First-principles data

At the LDA level, Al2MnNi in P4/mmm (-4.5% biaxial strain in the (100) plane) shows an electronic DOS in a window of about ±0.2 eV centered on the Fermi energy of 0.607 states/eV per atom, a Fermi-surface average of v<sub>F</sub> of 3.551 10⁵ m/s, a DOS spin polarization near E<sub>F</sub> of -30.19 % and a maximum local spin moment of 1.927 Bohr magnetons.
At the BLYP level, Ruddlesden-Popper ZrSr<sub>2</sub>O<sub>4</sub> (under biaxial strain of -1.5% in the (001) plane) shows an orientationally averaged effective hole mass (harmonic average) of 1.484 m0, an energy difference ΔE with respect to the unstrained lattice of 5.317 meV atom⁻¹ and a mean biaxial stress (tension positive) of -3.621 GPa.
According to PBEsol, FeNiRbAs<sub>2</sub> in No. 119 (with the lattice vectors of KNiFeAs<sub>2</sub>) has an electronic DOS in a window of about ±0.2 eV centered on the Fermi energy of 0.500 states/eV per atom.
At the HSE06@PBE level, GaLaSrO<sub>4</sub> in No. 107 (under biaxial strain of +1% in the (110) plane) shows a calculated minimum direct band gap of 5.403 eV.
According to PET-OMat-S (machine-learned potential), ordered Pb<sub>2</sub>ZnSe<sub>0.5</sub>Te<sub>2.5</sub> in No. 6 (-1% [100] uniaxial strain) has a volume of 34.3 Å^3/atom.
According to r²SCAN, Al<sub>3</sub>PAs<sub>2</sub> in No. 156 (under biaxial strain of +2.4% in the (0001) plane) has a calculated E<sub>gap</sub> of 1.70 eV.
At the TPSS level, Fe3Au3O8 in R32 shows a magnetic moment of 0.56 μ_B/atom.
At the PBEsol level, willemite-II Si<sub>3</sub>N<sub>4</sub> in No. 220 shows a total-energy difference E − E_P63/m of 84.00 meV atom⁻¹.
At the Stillinger-Weber (force field) level, ordered Cd<sub>0.875</sub>Hg<sub>0.125</sub>Se in No. 156 (remark: without LO-TO splitting) shows a top zone-centre optical mode of 259 cm^-1.
According to rVV10, WZrSe<sub>2</sub>Te<sub>2</sub> in No. 10 has an electronic DOS in a window of about ±0.2 eV centered on the Fermi energy of 0.559 states/eV per atom.
According to PBE, ZnP2O6 in C2/c has a calculated minimum direct band gap of 4.694 eV.
According to rev-vdW-DF2, Sn₄SSeTe₂ in Pm, No. 6 (in the Ge₄SSeTe₂ lattice) (remark: doubtful) has an electronic DOS in a window of about ±0.2 eV centered on the Fermi energy of 0.065 states/eV per atom.
According to GFN1-xTB (tight binding), Si<sub>5</sub>CGe<sub>4</sub> in No. 160 (+2% [1-100] uniaxial strain) has an electronic DOS in a window of about ±0.2 eV centered on the Fermi energy of 0.048 states/eV per atom.
According to PBEsol, 3R-CaSi2 in R-3m has an electronic DOS in a window of about ±0.2 eV centered on the Fermi energy of 0.250 states/eV per atom and a Fermi-surface average of v<sub>F</sub> of 4.069 10⁵ m/s.
At the PBE level, Zr<sub>2</sub>Ca<sub>3</sub>O<sub>7</sub> in No. 139 shows an orientationally averaged effective hole mass (harmonic average) of 1.394 m0.
At the GW (G₀W₀@LDA) level, rock-salt PbTe in Fm-3m shows a calculated E<sub>gap</sub> of 0.92 eV. When it is measured, the band gap is 0.19 eV (rock salt, 4 K, earlier experiment).
According to LDA, high cristobalite (SiO<sub>2</sub>) (+1.2% [111] uniaxial strain) has a volume of 17.1 Å^3/atom. Experimentally, unstrained SiO2 (Fd-3m) has a volume of 15.04 Å³/atom (diffraction).
At the PBEsol level, cubic TiBaO<sub>3</sub> (under biaxial strain of -0.75% in the (001) plane) shows a density ρ of 6.193 g cm⁻³, an average nearest-neighbor distance of 2.145 Å, a minimum first-shell coordination distance d<sub>min</sub> of Ti of 1.976 Å, a longest Ti bond length in the first coordination shell of 2.002 Å and an ε<sub>zz</sub> (z normal to the (001) plane) of 0.531 %. When unstrained TiBaO3 (cubic, Pm-3m) is measured, the density is 6.017 g/cm³ (above 393 K).
According to PBE, SnNi<sub>2</sub>LaSi in No. 107 has a calculated E<sub>gap</sub> of 0.00 eV.
According to r²SCAN, MnNaK<sub>2</sub>F<sub>6</sub> in No. 139 has a magnetic moment of 0.40 μ_B/atom.
According to PBE, stannite SnZnAg<sub>2</sub>S<sub>4</sub> (applied [110]–[001] shear of +5.4%) (remark: without LO-TO splitting) has a top zone-centre optical mode of 316 cm^-1.
At the PBEsol level, NbP in No. 109 (+1.5% [001] uniaxial strain) (remark: without LO-TO splitting) shows a top zone-centre optical mode of 387 cm^-1. Experiment gives unstrained NbP (I41md) a highest zone-centre phonon of 391 cm⁻¹ (single crystal, Raman at room temperature).
According to revTPSS, Li9Ge4 in P63/mmc has an electronic DOS in a window of about ±0.4 eV centered on the Fermi energy of 0.203 states/eV per atom.
According to PBE+D3(BJ), ReMo<sub>2</sub>WSe<sub>8</sub> in No. 25 (under biaxial strain of -2% in the (010) plane) has an electronic DOS in a window of about ±0.4 eV centered on the Fermi energy of 0.211 states/eV per atom, an energy difference ΔE with respect to the unstrained lattice of 10.55 meV atom⁻¹ and a mean biaxial stress (tension positive) of -4.273 GPa.
At the AM05 level, CsCl-type RhTi shows an electronic DOS in a window of about ±0.2 eV centered on the Fermi energy of 1.355 states/eV per atom and a Fermi-surface average of v<sub>F</sub> of 3.564 10⁵ m/s.
According to PBE, CuAu-ordered In<sub>0.5</sub>Ga<sub>0.5</sub>Sb in No. 115 (applied [110]–[001] shear of +3.6%) (remark: without LO-TO splitting) has a top zone-centre optical mode of 196 cm^-1.
At the PBE level, H-phase AlTi<sub>2</sub>C (pressurized to 6 GPa) shows a lowest zone-center optical phonon frequency (negative if imaginary) of 101.8 cm^-1.
At the rSCAN level, VNbO4 in P-421m (no spin) (remark: doubtful: it includes the strain energy of another functional's geometry) shows an energy relative to the ferromagnetically initialized configuration of 742.0 meV per V atom.
At the LDA level, bcc Fe shows a bulk modulus of 254 GPa. Measurements on it find a bulk modulus of 167 GPa (298 K).
According to PW91+U, NiSr<sub>2</sub>TeO<sub>6</sub> in No. 87 (remark: not the ground state) has a magnetic moment of 0.20 μ_B/atom.
According to PBE, Zr3TiO8 in I-42m (-1.5% biaxial strain in the (001) plane) has a calculated E<sub>gap</sub> of 3.47 eV.
According to PBE+D3(BJ), Ag3CuI4 in R-3m (remark: doubtful: it includes the strain energy of another functional's geometry) has a formation energy from the elements of -0.30 eV atom⁻¹.